PET-OMat-S (machine-learned potential) run on FeCo3B4 [Pm] (remark: without LO-TO splitting) finished: ω_max(Γ) = 707 cm^-1
GFN1-xTB (tight binding) run on NbMo3S7Se [Pm] (remark: doubtful: it relaxed to a cell whose proportions differ from the given one's by over 8%; without LO-TO splitting) finished: ω_max(Γ) = 391 cm^-1
CHGNet 0.3.0+D3(BJ) (machine-learned potential) run on ordered CdSe0.5S0.5 [P-4m2], +1% uniaxial strain along [100] (remark: without LO-TO splitting) finished: ω_max(Γ) = 227 cm^-1
PET-OMat-S (machine-learned potential) run on ordered InCl0.5Br0.5 [R-3m] (remark: without LO-TO splitting) finished: ω_max(Γ) = 112 cm^-1
PBEsol+D3(BJ) run on ordered In0.5Ga0.5As [P3m1] (remark: without LO-TO splitting) finished: ω_max(Γ) = 256 cm^-1
SevenNet-0 (machine-learned potential) run on platinum(IV) selenide (PtSe2), free-standing 2D crystal, +2% biaxial strain in its plane (remark: without LO-TO splitting) finished: ω_max(Γ) = 163 cm^-1
DFT (PBEsol) run on NbCoPb [F-43m], +4.5% biaxial strain in the (110) plane (remark: without LO-TO splitting) finished: ω_max(Γ) = 232 cm^-1
DFT (r2SCAN) run on In5GaAs6 [P-4m2], at 1 GPa (remark: doubtful: the pseudopotential, basis or grid may have caused an error; without LO-TO splitting) finished: ω_max(Γ) = 250 cm^-1
DFT-LDA run on titanium(IV) oxide (TiO2) [P42/nmc] (remark: without LO-TO splitting) finished: ω_max(Γ) = 701 cm^-1; vs observed: TiO2 (rutile, P42/mnm): highest zone-centre phonon 826 cm⁻¹ (Raman)
PET-OMat-S (machine-learned potential) run on hcp elemental rhodium (remark: without LO-TO splitting) finished: ω_max(Γ) = 242 cm^-1
MACE-MPA-0 (machine-learned potential) run on nickel monoselenide (NiSe) [F-43m] (remark: without LO-TO splitting) finished: ω_max(Γ) = 220 cm^-1
MACE-MPA-0 (machine-learned potential) run on ordered K0.5Na3.5B2O5 [P1] (remark: without LO-TO splitting) finished: ω_max(Γ) = 1301 cm^-1